- Ru2Si2U (No. 139): RPBE energy of formation -0.68 eV/atom
- orthorhombic Sb2Se3 (Pnma), on the r2SCAN+rVV10 structure: G0W0@r²SCAN calculated least direct gap 1.50 eV; vs expt.: smallest direct gap 1.17 eV (orthorhombic, 298 K)
- calcite-type iron(II) carbonate: DFT (r2SCAN) isotropic shear modulus 46.6 GPa, isotropic Young's modulus 124 GPa, isotropic Poisson's ratio 0.334, elastic constant C11 227 GPa, elastic constant C12 119 GPa, elastic constant C13 82.2 GPa; vs expt.: shear modulus 51 GPa (siderite, isotropic polycrystalline average), Poisson's ratio 0.32 (siderite, isotropic polycrystalline average), C11 229 GPa (by Brillouin spectroscopy), C12 112 GPa (by Brillouin spectroscopy), C13 75 GPa (by Brillouin spectroscopy); FeCO3 (siderite, R-3c): Young's modulus 125 GPa (film, 298 K, average, polycrystalline corrosion scale grown on carbon steel, Vickers micro-indentation)
- CsCl-type TlBr (Pm-3m): hybrid DFT (HSE06) energy of formation -0.90 eV/atom; vs expt.: formation enthalpy -173.2 kJ/mol (298.15 K)
- GdN (Fm-3m): DFT (LDA) volume 14.5 Å³/atom; vs expt.: volume 15.62 Å³/atom (diffraction)
- antifluorite dirubidium sulfide: vdW-DF-cx energy of formation -1.09 eV/atom; vs expt.: formation enthalpy -361 kJ/mol (298 K)
- wurtzite cadmium(II) selenide (No. 186), after r2SCAN+rVV10 structural relaxation: DD-r²SCANH with spin-orbit coupling calculated least direct gap 1.84 eV; vs expt.: band gap 1.75 eV (wurtzite, 300 K)
- Ag7P3PbS12 (No. 14): r²SCAN+rVV10 calculated band gap 1.93 eV; vs expt.: Ag7P3PbS12 (monoclinic): band gap 2.09 eV
- marcasite-type osmium diphosphide, single point on the r2SCAN geometry: r²SCAN's gap plus its shift to 300 K, by r²SCAN's harmonic phonons, and in part a learned potential's expansion of a structure that it relaxed and DFT didn't calculated band gap 0.76 eV; vs expt.: optical gap 1.2 eV (ceramic, 298 K, diffuse reflectance)
- LiSrBO3 (P21/c): hybrid DFT (HSE06) calculated least direct gap 6.43 eV
- Ru2Si3 (Pbcn): revPBE volume 14.1 Å³/atom; vs expt.: volume 13.45 Å³/atom (diffraction)
- cubic europous fluoride: vdW-DF-cx (remark: the same as without the splitting, since it is a metal in vdW-DF-cx) highest phonon at Γ with LO-TO splitting 281 cm⁻¹; vs expt.: zone-centre LO phonon 347 cm⁻¹ (fluorite, 298 K)
- Li3BO3 (P21/c): PBE0 (remark: of the electrons alone, at long wavelengths) refractive index 1.57, birefringence 0.0689
- SrGa2S4 (strontium gallium sulfide) (No. 70): DFT (PBE) volume 24.3 Å³/atom
- TlCr5Se8 (C2/m): MS2 energy of formation -0.74 eV/atom
- cubic perovskite europium(II) titanate: r²SCANh calculated band gap 0.21 eV
- beta-silver orthomolybdate: DFT (PBEsol) volume 14.0 Å³/atom; vs expt.: volume 14.45 Å³/atom (298 K, diffraction)
- CaCu5-type lanthanum pentanickel: HSEsol net moment 0.26 μB/atom
- K2NiF4-type Ba2S4Zr: rev-vdW-DF2 volume 27.6 Å³/atom
- FeLa4Sb2Se10 (No. 57): r²SCAN+rVV10 cohesive energy 4.72 eV per atom
- bcc caesium: B3LYP lattice constant a 6.291 Å; vs expt.: a = 6.079 Å (bcc)
- AsClHg3S4 (No. 186): revPBE+D3 lattice constant a 7.513 Å, lattice constant c 8.616 Å; vs expt.: a = 7.451, c = 9.003 Å (hexagonal)
- Ca2Ge (dicalcium germanide) (No. 62): r²SCAN+D4 calculated band gap 0.59 eV
- Ga3Sc5 (No. 193): vdW-DF3-opt2 energy of formation -0.54 eV/atom; vs expt.: formation enthalpy -475 kJ/mol (give or take 0.021, by high-temperature direct synthesis calorimetry)